How well do first-principles methods describe C6F15P (R-3)?

### Lattice constant a
| source | value | notes |
|---|---|---|
| lab | 13.459 Å | 100 K, diffraction |
| HSE06+D3 | 13.46 Å | calculated |

### Volume
| source | value | notes |
|---|---|---|
| lab | 12.85 Å³/atom | 100 K, diffraction |
| MACE-MPA-0+D3(BJ) (machine-learned potential) | 13.81 Å³/atom | calculated |
| r2SCAN+rVV10 | 11.98 Å³/atom | calculated |
| r2SCAN+D3(BJ) | 12.49 Å³/atom | calculated |
| rVV10 | 12.38 Å³/atom | calculated |
| HSE06+D3 | 12.75 Å³/atom | calculated |

### Lattice constant c
| source | value | notes |
|---|---|---|
| lab | 10.811 Å | 100 K, diffraction |
| HSE06+D3 | 10.72 Å | calculated |